First-principles data

Ta3Cu (Pm-3n, cubic) by r²SCAN => average DOS within approximately ±0.2 eV of the Fermi level 1.338 states/eV per atom, Voigt–Reuss–Hill shear modulus 75.04 GPa, modulus of elasticity (Hill average) 199.8 GPa, c11 364.4 GPa, c12 114.1 GPa, c44 52.58 GPa
Ba4Pt (P2/m) by PBEsol+SOC => average DOS within approximately ±0.2 eV of the Fermi level 0.794 states/eV per atom
CaLa2InN (P4/mmm) by GGA-PBEsol => average DOS within approximately ±0.2 eV of the Fermi level 0.496 states/eV per atom, Voigt–Reuss–Hill shear modulus 43.52 GPa, modulus of elasticity (Hill average) 107.2 GPa, c11 137.2 GPa, c12 35.71 GPa, c13 37.81 GPa
MnFe2Co3 (P4/mmm), +2.4% biaxial strain in the (110) plane by HSE => average DOS within approximately ±0.2 eV of the Fermi level 0.271 states/eV per atom, spin polarization near EF -24.03 %, largest local magnetic moment (spin contribution) 3.769 Bohr magnetons, elastic strain energy 13.58 meV/atom, mean in-plane stress (negative in compression) 6.722 GPa
BaPdGe2 (R-3m, rhombohedral) by MS2 => average DOS within approximately ±0.2 eV of the Fermi level 0.345 states/eV per atom, average Fermi velocity 5.712 10⁵ m/s
Mg2CoZn2Hg (C2/m, monoclinic), lattice parameters set to Mg2CoZn2Cu values by r²SCAN => average DOS within approximately ±0.2 eV of the Fermi level 0.423 states/eV per atom
Sc6Al2CN (Fm-3m, cubic) by rev-vdW-DF2 => average DOS within approximately ±0.2 eV of the Fermi level 0.339 states/eV per atom
CrB-type ScSi (Cmcm, orthorhombic), under 5 GPa pressure by r²SCAN-L => average DOS within approximately ±0.2 eV of the Fermi level 0.497 states/eV per atom, average Fermi velocity 4.402 10⁵ m/s
CuMnAs (P4/nmm, tetragonal), -3% (001) biaxial strain, out-of-plane dimension fixed by HSE12 (remark: not the ground state; doubtful: it relaxed to a cell whose proportions differ from the given one's by over 8%) => average DOS within approximately ±0.2 eV of the Fermi level 0.133 states/eV per atom, spin polarization near EF -5.55 %, largest local magnetic moment (spin contribution) 4.540 Bohr magnetons, elastic strain energy 18.32 meV/atom, mean in-plane stress (negative in compression) -6.436 GPa [measured: CuMnAs (tetragonal Cu2Sb type, P4/nmm): ordered moment 3.6 μB (film, for Mn, 300 K, neutron diffraction)]
TaTiSi (I4/mmm, tetragonal), lattice parameters set to ZrTiSi values by LDA => average DOS within approximately ±0.2 eV of the Fermi level 0.715 states/eV per atom
Mo2Pd5Ir (Amm2), +2.25% shear strain between [100] and [001] by GGA-PBEsol => average DOS within approximately ±0.2 eV of the Fermi level 0.781 states/eV per atom, elastic strain energy 1.830 meV/atom, shearing stress (τ) 1.803 GPa
ZrNbAl4 (F-43m, cubic) by HSE => average DOS within approximately ±0.2 eV of the Fermi level 0.348 states/eV per atom, Voigt–Reuss–Hill shear modulus 99.15 GPa, modulus of elasticity (Hill average) 239.2 GPa, c11 279.0 GPa, c12 63.98 GPa, c44 93.93 GPa
cubic Nb3Sn by HSE => average DOS within approximately ±0.2 eV of the Fermi level 1.238 states/eV per atom
Y6InBiO2 (Fm-3m, cubic), under uniaxial strain of +0.5% in the [110] direction by AM05 => average DOS within approximately ±0.2 eV of the Fermi level 0.917 states/eV per atom
Hf5Pd3 (P4/mmm, tetragonal) by r²SCAN => average DOS within approximately ±0.2 eV of the Fermi level 0.719 states/eV per atom
Pd2Cu3In3 (P-62m, hexagonal), lattice parameters set to Pd2Au3In3 values by AM05 => average DOS within approximately ±0.2 eV of the Fermi level 0.242 states/eV per atom